Computed values

| compound | symmetry | system | functional | remark | result | expt. |
|---|---|---|---|---|---|---|
| PdS2 | Pbca | -1% biaxial strain in the (001) plane | PBE+D3(BJ) | - | V/N 18.2 Å^3/atom | unstrained PdS2 (Pbca): volume = 18.99 Å³/atom (diffraction) |
| CoPd2NiGe4 | Pm | -1% biaxial strain in the (001) plane | AM05 | - | electronic density of states near the Fermi level (within about 0.2 eV) 0.321 states/eV per atom | - |
| ordered In0.5Ga0.5S | - | freestanding sheet, -1% biaxial strain in its plane | HSEsol | - | computed minimum direct energy gap 2.967 eV | - |
| trigonal InS3Zr2 | P-3m1 | at 1.5 GPa | MACE-MPA-0 (machine-learned potential) | - | V/N 20.6 Å^3/atom | - |
| trigonal ordered Sc0.5Al0.5N | P3m1 | on the lattice of GaAlN2 | GW (G0W0 from PBE) | - | computed energy band gap 4.35 eV | - |
| TiRuPtAl | P4mm | - | SevenNet-l3i5 (machine-learned potential) | - | V/N 14.9 Å^3/atom | - |
| rhombohedral BiFeO3 | R3c | spins alternating (0001) planes | DFT-PBEsol | doubtful | computed energy band gap 0.98 eV | - |
| hexagonal ordered Pt2Ge0.5Si0.5 | P-6m2 | - | DFT-PBE | - | density 15.64 g/cm3; average nearest-neighbor distance ⟨dNN⟩ 2.549 Å; a-axis lattice constant 4.159 Å; c lattice constant 6.246 Å; mean distance between the Pt site and its first-shell neighbors 2.850 Å | - |
| trigonal Mg3P2 | P-3m1 | - | GW (G0W0 from PBEsol) | - | computed minimum direct energy gap 2.540 eV | Mg3P2 (Ia-3): band gap = 1.6 eV (approximate value) |
| monoclinic O7SSi2Zr2 | Cm | - | DFT-r2SCAN | - | hole conductivity effective mass (directional harmonic mean) 1.574 m_0 | - |
| fcc Zr | - | - | EAM (force field) | - | compression modulus 91 GPa | Zr (hexagonal, P63/mmc): bulk modulus = 91 GPa |
| chalcopyrite AgAlTe2 | - | - | DFT-PBE | - | compression modulus 51 GPa | - |
| trigonal Ni2RuSi6 | P-3m1 | - | DFT-PBEsol | - | V/N 13.6 Å^3/atom | - |
| trigonal Bi2Cd2Te5 | P-3m1 | -0.75% uniaxial strain along [1-100] | rev-vdW-DF2 | - | V/N 33.7 Å^3/atom | - |
| monoclinic ordered TiSi0.5Ge0.5 | C2/m | -1.2% biaxial strain in the (001) plane | DFT-PBE | - | softest optical mode frequency at q = 0 (negative if unstable) 72.95 cm⁻¹ | - |
| RuFeTe4 | P2/m | - | DFT (LDA) | - | compression modulus 123 GPa | - |
| rhombohedral Al2Li3 | R-3m | +3.6% biaxial strain in the (11-20) plane | MACE-MPA-0 (machine-learned potential) | - | E_strain 12.10 meV per atom; ⟨σ∥⟩ (tension positive) 3.084 GPa | - |
| cubic CdNi2O4 | Fd-3m | spins alternating (001) planes | DFT-PBEsol | - | computed energy band gap 0.00 eV | - |
| zincblende SZn | F-43m | -2% biaxial strain in the (111) plane | DFT-PBE | - | softest optical mode frequency at q = 0 (negative if unstable) 270.4 cm⁻¹; mean clamped-ion dielectric constant 5.918; isotropically averaged refractive index n(λ → ∞) 2.433; birefringence Δn (ne − no) 0.039 | unstrained SZn (F-43m): refractive index = 2.37 (at 589 nm); unstrained SZn (wurtzite, P63mc): size of the birefringence = 0.004 (single crystal, at 1400 nm); unstrained SZn (zincblende, F-43m): electronic permittivity = 5.07 |
| GaAlAs2 | P3m1 | - | PET-MAD-S 1.6 (machine-learned potential) | - | compression modulus 67 GPa | - |
| wurtzite GaAs | P63mc | +1.5% uniaxial strain along [0001] | PW91 | - | softest optical mode frequency at q = 0 (negative if unstable) 57.61 cm⁻¹ | - |
| Pt2InBi | Pmn21 | - | rev-vdW-DF2 | - | formation energy per atom -0.20 eV/atom | - |
| HfTi2CN2 | I4mm | - | MACE-MPA-0 (machine-learned potential) | - | GH 178.7 GPa; Hill-averaged Young's modulus 441.3 GPa; single-crystal elastic constant C11 525.1 GPa; single-crystal elastic constant C12 178.4 GPa; single-crystal elastic constant C13 144.7 GPa; single-crystal elastic constant C33 511.2 GPa | - |
| InSb | - | - | PET-MAD-S 1.6+D3(BJ) (machine-learned potential) | - | empirically estimated Vickers hardness 3.202 GPa; vL (polycrystal) 3.592 km/s; polycrystalline transverse sound velocity 1.927 km/s; θD from elastic constants 197.0 K | Vickers hardness = 220 kgf/mm² (sphalerite, square pyramid, H50), longitudinal speed of sound = 3.7 km/s, transverse speed of sound = 1.91 km/s (293 K), Debye temperature = 200 K (zincblende, 0 K) |
| orthorhombic Li2O3Ti | Immm | - | rigid-ion Morse (force field) | - | V/N 8.8 Å^3/atom | Li2O3Ti (C2/c): volume = 8.86 Å³/atom (diffraction) |
| rocksalt HfN | - | - | TPSS | - | electronic density of states near the Fermi level (within about 0.2 eV) 0.308 states/eV per atom; ⟨vF⟩ 10.73 10⁵ m/s | - |
| beta-SbO2 | C2/c | -0.8% uniaxial strain along [001] | PBEsol+D3(BJ) | - | V/N 12.5 Å^3/atom | unstrained SbO2 (C2/c): volume = 12.66 Å³/atom (diffraction) |
| monoclinic AgGaSSe | Pc | P1 order with 50% unlike pairs | PET-OMAD-S (machine-learned potential) | - | formation energy per atom -0.46 eV/atom | - |
| HfZr3Se8 | R-3m | +3.6% shear strain between [0001] and [1-100] | DFT-r2SCAN | - | electronic density of states near the Fermi level (within about 0.4 eV) 0.311 states/eV per atom; E_strain 2.985 meV per atom; σ_shear 1.182 GPa | - |
| monoclinic CN5Nb3Ta3 | Cm | +1.6% biaxial strain in the (001) plane | DFT-PBEsol | - | electronic density of states near the Fermi level (within about 0.4 eV) 0.282 states/eV per atom; E_strain 10.96 meV per atom; ⟨σ∥⟩ (tension positive) 10.38 GPa | - |
| tetragonal AgCl2Li | P4/mmm | - | DFT-PBE | - | computed energy band gap 1.36 eV | - |
| rhombohedral ordered InP0.5As0.5 | R3m | -1.2% biaxial strain in the (0001) plane | DFT-PBE | - | strain along the (0001) plane normal 0.680 % | - |